Computed values

ceria (CeO₂), +3% uniaxial strain along [111]; r²SCAN; average volume per atom: 13.5 Å3/atom [measured: unstrained CeO2 (Fm-3m): volume = 13.18 Å³/atom (298 K, diffraction)]
zinc-blende GaAs [F-43m], +2% biaxial strain in the (001) plane, other dimensions held; bond-order (force field); frequency of the lowest Γ-point optical mode (negative values denote imaginary frequencies): 290.8 cm-1